Calculations on ZnCdSeTe [#25] with DFT-PBE yield an atomic volume of 29.4 A^3/atom.
Calculations on HfSiC2 [#160] with MACE-MPA-0 (machine-learned potential) yield an atomic volume of 13.5 A^3/atom.
With LAK, we obtain for rocksalt SrS [#225] (+1% [001] uniaxial strain) an atomic volume of 28.2 A^3/atom. Experiment gives unstrained SrS (Fm-3m) a volume of 27.14 Å³/atom (diffraction).
Calculations on Hg2ZnSe3 [#156] with SevenNet-0 (machine-learned potential) yield an atomic volume of 28.3 A^3/atom.
With PET-OMAD-S (machine-learned potential), we obtain for HfNiSn half-Heusler (biaxial ε∥ = +2.4%, (001) plane) an atomic volume of 19.0 A^3/atom. In the lab, unstrained HfNiSn (F-43m) shows a volume of 18.77 Å³/atom (diffraction).
Calculations on TiAl3 [#123] with DFT-PBEsol yield an atomic volume of 16.1 A^3/atom.
With DFT-PBEsol, we obtain for LiPN2 [I-42d] an atomic volume of 9.3 A^3/atom. When LiPN2 (I-42d) is measured, the volume is 9.31 Å³/atom (diffraction).
With PET-OMat-S (machine-learned potential), we obtain for In [I4/mmm] an atomic volume of 27.5 A^3/atom. In the lab, In (I4/mmm) shows a volume of 26.14 Å³/atom (diffraction).
With DFT-PBEsol, we obtain for rocksalt ZnSe an atomic volume of 18.3 A^3/atom. As measured, ZnSe (F-43m) has a volume of 22.76 Å³/atom (diffraction).
With PBE+D3(BJ), we obtain for 6H-SiC [#186] an atomic volume of 10.3 A^3/atom. Measurements on it find a volume of 10.36 Å³/atom (6-layer polytype, diffraction).
With DFT-r2SCAN, we obtain for AgCuAl [#216] an atomic volume of 16.8 A^3/atom.
With DFT-r2SCAN, we obtain for Li [Im-3m] (-0.75% biaxial strain in the (111) plane) an atomic volume of 20.8 A^3/atom. In the lab, unstrained Li (Im-3m) shows a volume of 21.61 Å³/atom (293 K, diffraction).
Calculations on cubic BP (P = 20 GPa) with PBE+D3 yield an atomic volume of 10.7 A^3/atom. Experiment gives BP (F-43m) at ambient pressure a volume of 11.77 Å³/atom (diffraction).
With SevenNet-0 (machine-learned potential), we obtain for AuInSb [#129] an atomic volume of 26.1 A^3/atom.
Calculations on L12 YPt3 [Pm-3m] with DFT-PBE yield an atomic volume of 17.5 A^3/atom. Measurements on YPt3 (Pm-3m) find a volume of 16.84 Å³/atom (diffraction).
With r²SCAN+D3(BJ), we obtain for 2H-SnS2 an atomic volume of 22.9 A^3/atom.
With DFT-PBEsol, we obtain for Nb2HfCN2 [#139] an atomic volume of 11.0 A^3/atom.
With DFT-r2SCAN, we obtain for Nb2AlC MAX phase (+3.6% [0001] uniaxial strain) an atomic volume of 14.8 A^3/atom.
Calculations on famatinite (Cu3SbS4) (P = 12 GPa) with PET-MAD-S 1.6 (machine-learned potential) yield an atomic volume of 17.2 A^3/atom. Measurements on Cu3SbS4 (I-42m) at ambient pressure find a volume of 19.55 Å³/atom (diffraction).
Calculations on zincblende CdTe [#216] (+1.5% [001] uniaxial strain) with DFT-PBEsol yield an atomic volume of 34.5 A^3/atom. Experimentally, unstrained CdTe (F-43m) has a volume of 34.01 Å³/atom (diffraction).
Calculations on KNa2CuO2 [#107] (P = 8 GPa) with PET-OMat-S+D3(BJ) (machine-learned potential) yield an atomic volume of 14.1 A^3/atom.
With DFT-PBE, we obtain for Rb2SiF6 [#225] an atomic volume of 17.3 A^3/atom.
With AM05, we obtain for CsCl-type TaMo an atomic volume of 16.3 A^3/atom.
With DFT-PBEsol, we obtain for antifluorite Mg2Sn [Fm-3m] (+1.5% biaxial strain in the (001) plane) an atomic volume of 26.1 A^3/atom. As measured, unstrained Mg2Sn (Fm-3m) has a volume of 25.73 Å³/atom (diffraction).